Simulation summary

The neutral point defect Te_{Pt} in PtNiTe2 (space group P-3m1) (36-atom supercell, referenced to the pure elements) was studied in PBE (remark: doubtful), where its E_form equals 2.20 eV.
Within MS2, Ag3Sn (space group R-3m) is found to have a DOS within ~0.4 eV of E_F of 0.315 states/eV per atom.
A (0001) film of TaGe2 (about 11 Å thick) was studied in PBEsol, where its lattice constant a equals 4.944 angstrom, its b equals 8.563 angstrom, its mean nearest-neighbour distance equals 2.605 angstrom and its thickness d from the bottommost to the topmost atom equals 9.375 angstrom.
Within LDA, a neutral Cl vacancy in Zn2NCl (space group P3m1) (under +2% of biaxial strain in the (0001) plane (on the ordered crystal's own axes), 36-atom cell) is found to have a calculated largest spacing between adjacent energy levels near the Fermi level of 0.788 eV and a calculated gap between the highest occupied and lowest unoccupied levels of 0.000 eV. In experiments on undoped Zn2NCl (Pna21), the band gap is 3.21 eV.
Within PBE, the (100) surface of rutile VO2 (space group P42/mnm) (6.8 Å film) (remark: doubtful: it includes the strain energy of another functional's geometry) is found to have an E_surf of 0.68 J m⁻².
Within PBE, an isolated sheet of HfSSe (space group P3m1) (N = 3 layers) is found to have a valence band maximum below the vacuum level of 5.69 eV.
Within PBE, the point defect Lu_{Y} in YAuGe (space group Cmc2_1) (1 of 8 replaced) (remark: doubtful) is found to have a DOS within ~0.4 eV of E_F of 0.185 states/eV per atom.
Within LDA, a (11-20)-oriented ordered Sc0.75Al0.25N surface (space group R-3m) (7.8 Å slab) (remark: doubtful: the gap is so narrow that the bands may be crossed or inverted) is found to have a calculated band gap of 0.09 eV.
Within r2SCAN+D3(BJ), the neutral point defect V_{O} (site 4 of 6) in MgSnO2 (space group Pm) (24-atom supercell, referenced to the pure elements) is found to have an E_form of 6.50 eV.
a (0 1 0)-oriented MgSb2 surface (space group P2_1/m) (8.1 Å slab) was studied in PET-MAD-S 1.6 (machine-learned potential), where its E_surf equals 0.15 J m⁻².
The (11-20) facet of cadmium tin diphosphide (CdSnP2) (space group P3m1) (8.3 Å slab) was studied in PBEsol, where its CBM depth below vacuum equals 4.49 eV. In experiments on CdSnP2 (chalcopyrite, I-42d), the electron affinity is 4.41 eV.
Within PBEsol, a (1 1 0)-oriented Ru2PtNi surface (space group Pmmm) (6.5 Å slab) is found to have a DOS within ~0.2 eV of E_F of 1.486 states/eV per atom.
Within PET-MAD-S 1.6 (machine-learned potential), ordered Au2PbAs0.5PSb0.5 (space group Cm) is found to have an E_f of -0.03 eV per atom.
The neutral point defect V_{Te} (site 2 of 2) in ordered W0.5Mo0.5S1.5Te0.5 (space group P3m1) (36-atom supercell, referenced to the pure elements) was studied in PBE+D3(BJ), where its E_form equals 1.61 eV.
Within PET-MAD-S 1.6 (machine-learned potential), the point defect Br_{Te} (site 2 of 4) in Sb2SeTe2 (space group P1) (1 of 12 replaced) (remark: doubtful: it includes the strain energy of another functional's geometry) is found to have a ΔE_sub of -0.50 eV.
Within PBE, the (111) surface of NiSi2 (space group Fm-3m) (6.3 Å film) is found to have a mean nearest-neighbour distance of 2.328 angstrom, a slab thickness between the outermost nuclei of 4.440 angstrom and a shortest nearest-neighbor distance of 2.328 angstrom.
The (0001) surface of Cu3Sn (space group P63/mmc) (8.5 Å film) was studied in MS2 (remark: doubtful: it includes the strain energy of another functional's geometry), where its E_surf equals 1.23 J m⁻².
a (11-20)-oriented BeCdHgSe3 surface (space group P3m1) (6.1 Å slab) was studied in PET-MAD-S 1.6 (machine-learned potential), where its E_surf equals 0.24 J m⁻².
Sn3SbAs2 (space group Immm) was studied in LDA, where its E_f equals -0.01 eV per atom.
Within HSE06@PBE, a neutral Nb-on-Ta antisite in Li2TaNbO6 (space group R3) (40-atom cell) is found to have a calculated largest spacing between adjacent energy levels near the Fermi level of 5.496 eV and a calculated gap between the highest occupied and lowest unoccupied levels of 5.496 eV.
Within PET-OMat-S (machine-learned potential), Sn substituting for Si in Ni3Si (space group Pm-3m) (1 in 8) is found to have a ΔE_sub of 1.40 eV.
Within LDA, the point defect Sc_{Hf} (site 2 of 3) in Hf2TiC3 (space group P2/m) (dopant: Sc, 25%) is found to have a DOS within ~0.4 eV of E_F of 0.221 states/eV per atom.
zinc-blende tantalum(IV) carbide was studied in LDA, where its volume equals 13.5 Å3/atom. In the lab, TaC (Fm-3m) shows a volume of 11.04 Å³/atom (diffraction).
The (1 0 0) facet of magnesium antimonate (MgSb2O6) (space group P4_2/mnm) (7.0 Å slab) was studied in PBE (remark: doubtful: it includes the strain energy of another functional's geometry), where its E_surf equals 1.12 J m⁻².
Within r2SCAN, CdHgZn3S5 (space group R3m) is found to have a calculated E_g^dir of 1.225 eV.
Within PET-OMat-S (machine-learned potential), Hg5S2Se2Te (space group Imm2) (remark: without LO-TO splitting) is found to have a highest Γ-point phonon frequency of 225 1/cm.
The (11-20) facet of tungsten monophosphide (WP) (space group P-6m2) (6.4 Å slab) was studied in PBEsol, where its vacuum work function equals 4.67 eV.
Within rev-vdW-DF2, an isolated sheet of alpha-tin(II) selenide (space group Pnma) (1L) is found to have a calculated E_g^dir of 0.992 eV. In the lab, bulk SnSe (orthorhombic (GeS-type, Pnma)) shows a smallest direct gap of 1.07 eV (single crystal, 20 K, photoreflectance).
a (1 0 0)-oriented Si3CGe2 surface (space group I-4m2) (3.7 Å film with H-terminated surfaces) was studied in PBEsol, where its CBM depth below vacuum equals 3.43 eV.
Within PBEsol, ordered Hg0.5Zn0.5Se0.5Te0.5 (space group P3m1) is found to have an E_f of -0.34 eV per atom.
An isolated sheet of ordered ZrSnS2Te1.5Se0.5 was studied in PBE (remark: doubtful), where its vacuum work function equals 5.49 eV.
The neutral point defect V_{C} (site 2 of 3) in Si5C3 (space group Pm) (supercell of 32 atoms, under silicon-rich conditions) was studied in LAK (remark: doubtful: it includes the strain energy of another functional's geometry), where its E_form equals 0.64 eV.